Simulation summary

Li2GeTeO6 (R3), +2% biaxial strain in the (0001) plane
functional: LAK
conduction-band effective mass: 0.54 mₑ

LuCl₃ (P6₃/m)
functional: rev-vdW-DF2
calculated smallest valence-to-conduction band gap at the same k-point: 3.772 eV

ordered WSe₀.₅Te₁.₅ (Imm2)
functional: PBE
calculated smallest valence-to-conduction band gap at the same k-point: 0.918 eV

MoSeTe (P-3m1), -2.4% biaxial strain in the (0001) plane
functional: rev-vdW-DF2
conduction-band effective mass: 0.51 mₑ

ordered Mg₀.₅Zn₀.₅GeO₃ (R3)
functional: LDA
calculated Eg: 2.93 eV

Mo₂PtNi (Pmmm)
functional: PET-OMat-S (machine-learned potential)
enthalpy of formation: -0.15 eV/atom

ordered Sn₀.₄Ge₀.₂Si₀.₄ (Imm2), +1.2% uniaxial strain along [100]
functional: PBEsol
near-Fermi-level density of states (DOS, window half-width ≈ 0.2 eV): 0.076 states/eV per atom
E_strain: 0.864 meV atom⁻¹
uniaxial normal stress (compression negative): 0.960 GPa

ordered AlP₀.₂₅As₀.₇₅ (Cm), -0.75% biaxial strain in the (001) plane
functional: PBEsol
static dielectric constant: 11.3

layered hexagonal AlN, -2.4% uniaxial strain along [0001]
functional: PBE
remark: doubtful
static dielectric constant: 14.5
experimental value: unstrained AlN (P63mc): static permittivity = 9 (approximate)

ordered Ga₀.₂₅Al₀.₇₅P (Cm)
functional: AM05
mean atomic volume: 20.7 Å³/atom

TiBiSc₂O₆ (R32)
functional: PBE
net magnetic moment μ: 0.08 Bohr magnetons per atom

Zn4GeSi3As8 (P-4)
functional: MACE-MPA-0+D3(BJ) (machine-learned potential)
mean atomic volume: 21.8 Å³/atom

ordered Hf₀.₂₅Ti₀.₇₅Si₀.₇₅Ge₀.₂₅ (Pm), +0.8% biaxial strain in the (010) plane
functional: PBEsol
maximum distance from Hf to its first-shell neighbors: 2.934 angstrom
perpendicular strain ε⊥ along the (010) normal: -0.619 %

CSiO₄ (I4₁md)
functional: SevenNet-l3i5 (machine-learned potential)
mean atomic volume: 9.8 Å³/atom

tausonite (SrTiO₃), at 1.5 GPa
functional: PBEsol0
calculated smallest valence-to-conduction band gap at the same k-point: 4.324 eV
experimental value: SrTiO3 (perovskite, Pm-3m) at ambient pressure: smallest direct gap = 3.75 eV (ellipsometry)

HfNbC2 (P4/mmm), +1.5% biaxial strain in the (001) plane
functional: PBEsol
near-Fermi-level density of states (DOS, window half-width ≈ 0.2 eV): 0.301 states/eV per atom
avg. Fermi velocity vF: 7.066 10⁵ m/s
E_strain: 10.70 meV atom⁻¹
average in-plane stress (σxx + σyy)/2 (tensile > 0): 9.574 GPa